[revPBE] zinc-blende gallium bismide, -3% biaxial strain in the (110) plane (remark: without LO-TO splitting): highest Γ-point phonon frequency = 179 cm-1
[PET-OMat-S (machine-learned potential)] SnGeTe2 (Pm) (remark: without LO-TO splitting): highest Γ-point phonon frequency = 141 cm-1
[r²SCAN+D3(BJ)-ATM] ZrTi3O8 (Cmmm), +4.5% shear strain between [100] and [010] (remark: without LO-TO splitting): highest Γ-point phonon frequency = 807 cm-1
[MACE-MPA-0 (machine-learned potential)] RuCoSi4 (P4/mmm) (remark: without LO-TO splitting): highest Γ-point phonon frequency = 343 cm-1
[DFT (PBEsol)] HfSTe, two-dimensional structure, +1% biaxial strain in its plane (remark: without LO-TO splitting): highest Γ-point phonon frequency = 287 cm-1
[GFN1-xTB (tight binding)] boron nitride (BN) (Fmm2), -3% uniaxial strain along [010] (remark: without LO-TO splitting): highest Γ-point phonon frequency = 1255 cm-1; vs measured: unstrained BN (hexagonal, AA' stacking, P63/mmc): highest zone-centre phonon = 1367 cm⁻¹ (infrared spectroscopy)
[DFT (PBE)] AlGaBi2 (P4/mmm) (remark: without LO-TO splitting): highest Γ-point phonon frequency = 131 cm-1
[revPBE] MnPdAgIn (F-43m) (remark: without LO-TO splitting): highest Γ-point phonon frequency = 166 cm-1
[MACE-MPA-0 (machine-learned potential)] Cd5SeTe4 (I4/mmm) (remark: without LO-TO splitting): highest Γ-point phonon frequency = 125 cm-1
[MACE-MPA-0 (machine-learned potential)] PIN (Pb2InNbO6) (P4/mmm) (remark: without LO-TO splitting): highest Γ-point phonon frequency = 719 cm-1
[DFT (PBE)] lanthanum hexaboride (LaB6) (Pm-3m), at 10 GPa (remark: without LO-TO splitting): highest Γ-point phonon frequency = 1353 cm-1; vs measured: LaB6 (Pm-3m) at ambient pressure: highest zone-centre phonon = 1258 cm⁻¹ (A1g, highest Raman-active mode, Raman scattering)
[SevenNet-l3i5 (machine-learned potential)] lithium metathioborate (LiBS2) (P3m1) (remark: without LO-TO splitting): highest Γ-point phonon frequency = 831 cm-1
[DFT (PBEsol)] Li6O2ClBr (P4/mmm), +1% biaxial strain in the (001) plane (remark: without LO-TO splitting): highest Γ-point phonon frequency = 582 cm-1
[DFT (PBE)] germanium(II) sulfide (GeS), two-dimensional structure, +2% biaxial strain in its plane (remark: without LO-TO splitting): highest Γ-point phonon frequency = 340 cm-1
[DFT (LDA)] NaAuSe (P4/nmm) (remark: without LO-TO splitting): highest Γ-point phonon frequency = 220 cm-1
[PET-MAD-S 1.6 (machine-learned potential)] ZrTiSe2Te2, sheet (remark: without LO-TO splitting): highest Γ-point phonon frequency = 267 cm-1
[PET-OMat-S (machine-learned potential)] Cr5NiTe6 (P-3m1) (remark: without LO-TO splitting): highest Γ-point phonon frequency = 197 cm-1
[PET-OMAD-S (machine-learned potential)] germanium(II) selenide (GeSe), two-dimensional structure (remark: without LO-TO splitting): highest Γ-point phonon frequency = 229 cm-1
[PET-OMAD-S (machine-learned potential)] Sn2CGe (Pmm2) (remark: without LO-TO splitting): highest Γ-point phonon frequency = 622 cm-1
[DFT (PBEsol)] SnSi3O8 (C2/m), +2% biaxial strain in the (010) plane (remark: without LO-TO splitting): highest Γ-point phonon frequency = 834 cm-1
[PET-OMat-S (machine-learned potential)] CrMnO4 (Cmmm) (remark: without LO-TO splitting): highest Γ-point phonon frequency = 668 cm-1
[GFN1-xTB (tight binding)] ZrGeSi4N8 (I-4) (remark: without LO-TO splitting): highest Γ-point phonon frequency = 848 cm-1
[PET-OMat-S (machine-learned potential)] tetragonal hafnium(IV) oxide, +1% uniaxial strain along [001] (remark: without LO-TO splitting): highest Γ-point phonon frequency = 659 cm-1; vs measured: unstrained HfO2 (P21/c): highest zone-centre phonon = 773 cm⁻¹ (Raman scattering)
[PET-OMat-S (machine-learned potential)] alpha-tungsten silicide, +2% uniaxial strain along [001], other dimensions held (remark: without LO-TO splitting): highest Γ-point phonon frequency = 407 cm-1; vs measured: WSi2 (I4/mmm): highest zone-centre phonon = 450 cm⁻¹ (film, Raman scattering)